DFT results

crystal; space group; system; functional; remark; result; expt.
VTiTa3C5; I4mm; -; PBE; -; average volume per atom 10.7 A^3/atom; -
Na2SrSnO4; P-6m2; -; PBEsol; -; orientationally averaged effective hole mass (harmonic average) 2.846 mₑ; -
Sc4AlN5; R-3m; -; PBE; -; "stiffness matrix element C33 445.8 GPa; stiffness matrix element C44 138.0 GPa; Poisson's ratio (Voigt–Reuss–Hill average) 0.212; longitudinal wave speed c_L in a polycrystal 9.743 km s⁻¹; v_t (polycrystal) 5.887 km s⁻¹; Debye temperature derived from elastic moduli 874.4 K"; -
WC-type niobium nitride; -; -; PW91; -; "density of states within about 0.2 eV of the Fermi energy 0.116 states/eV per atom; energy difference ΔE vs. the rock salt (B1) structure -205.8 meV atom⁻¹"; -
TiGeO4; Cmmm; under biaxial strain of -0.5% in the (010) plane; PBE; -; calculated energy band gap 1.33 eV; -
zirconium tetrachloride; P2/c; [001]–[010] shear strain: +1.2%; PBE+D3(BJ); -; "mean nearest-neighbor separation 2.392 Å; shortest Cl–neighbor distance in the first coordination shell 2.322 Å; largest Cl–ligand distance in the first coordination shell 2.678 Å"; -
WS3; P6/mmm; -; PBE+D3(BJ); -; average volume per atom 27.4 A^3/atom; -
ScGe2SbTe5; P3m1; -; PBE; -; calculated energy band gap 0.39 eV; -
In5P3As2; R3m; -; GFN1-xTB (tight binding); -; "stiffness matrix element C44 17.32 GPa; Poisson's ratio (Voigt–Reuss–Hill average) 0.353; Vickers hardness predicted by an empirical model 3.012 GPa; longitudinal wave speed c_L in a polycrystal 4.191 km s⁻¹; v_t (polycrystal) 1.997 km s⁻¹; Debye temperature derived from elastic moduli 222.6 K"; -
MoSnTe4; P-6m2; -; r2SCAN; -; density of states within about 0.2 eV of the Fermi energy 0.369 states/eV per atom; -
hafnium disulfide; -; freestanding sheet; RPBE; -; orientationally averaged effective hole mass (harmonic average) 0.266 mₑ; -
PbSiGe2; Cm; -; PBE; -; average volume per atom 27.1 A^3/atom; -
Sn5Ge5Si2; Cm; -; PBE; -; enthalpy of formation 0.08 eV atom⁻¹; -
Nb2Ta3TiC3; Cm; -; PBEsol; -; average volume per atom 13.5 A^3/atom; -
SrYCo4C4; F222; -; MACE-MPA-0 (machine-learned potential); -; enthalpy of formation -0.10 eV atom⁻¹; -
Ge2BiSb3Te8; Cm; -0.8% uniaxial strain along [100]; PBEsol; -; average volume per atom 31.8 A^3/atom; -
Mg2AsBr; R-3m; under biaxial strain of +1% in the (10-10) plane; PBE; -; average volume per atom 23.5 A^3/atom; -
NaBrF; I4/mmm; -; SevenNet-l3i5 (machine-learned potential); -; wavenumber of the lowest-lying optical phonon at the Brillouin zone centre (negative if imaginary) 53.79 cm^-1; -
AlMnY; P4/nmm; -; PBEsol; -; bulk modulus B_0 79 GPa; -
AlIn4BN6; P3m1; -; HSE06@PBE; -; calculated smallest valence-to-conduction band gap at the same k-point 1.073 eV; -
rock-salt CrN; Fm-3m; -; LDA (VWN); not the ground state; "density of states within about 0.2 eV of the Fermi energy 0.957 states/eV per atom; mean Fermi velocity ⟨v_F⟩ 3.045 10⁵ m/s; spin polarization near E_F 31.08 %; largest local magnetic moment (spin contribution) 1.423 μB"; ordered moment 2.4 μB (for Cr, in the orthorhombic phase below the Néel point, by neutron diffraction)
CuAuCs6O2; P-6m2; -; RPBE+D3; -; effective mass of electrons 0.50 mₑ; -
ZrHfGe2O8; I-4; under biaxial strain of +1% in the (001) plane; PBE; -; calculated smallest valence-to-conduction band gap at the same k-point 3.851 eV; -
silicon-I; -; -; PET-MAD-S 1.6 (machine-learned potential); without LO-TO splitting; highest phonon wavenumber at q = 0 (without LO–TO splitting) 510 cm^-1; highest zone-centre phonon 520 cm⁻¹ (diamond cubic, single crystal, micro-Raman)
SnGeSi2O8; P2/m; +2% uniaxial strain along [010]; PBE; -; "total energy per atom referenced to zero strain 4.277 meV atom⁻¹; uniaxial stress (tension positive) 7.283 GPa"; -
CoBa2S2Br2; I4/mmm; ferromagnetic (101) sheets with alternating magnetization; PBE; -; average volume per atom 28.0 A^3/atom; -
SnPbAu4P4; Amm2; under biaxial strain of -1.5% in the (001) plane; r2SCAN; -; "total energy per atom referenced to zero strain 5.602 meV atom⁻¹; avg. in-plane stress (+ = tension) -2.986 GPa"; -
bismuth telluride; -; freestanding sheet; PBE; -; ionization potential 5.21 eV; -
AlPd5I2; -; freestanding sheet, uniaxially strained in-plane by +1.5%, normal to a shortest lattice vector, remaining dimensions unchanged; MACE-MPA-0 (machine-learned potential); -; "total energy per atom referenced to zero strain 1.040 meV atom⁻¹; in-plane uniaxial stress (+ tensile, − compressive) 1.051 N/m"; -
In4P2AsSb; P-4m2; -; PBE+D3(BJ); without LO-TO splitting; highest phonon wavenumber at q = 0 (without LO–TO splitting) 305 cm^-1; -
AlGaSe3; C2/m; -; PET-MAD-S 1.6 (machine-learned potential); -; bulk modulus B_0 64 GPa; -
sodium hydrogen selenate; P2_1/c; at the lattice parameters of NaHSO4; PBE; doubtful; orientationally averaged effective hole mass (harmonic average) 5.952 mₑ; -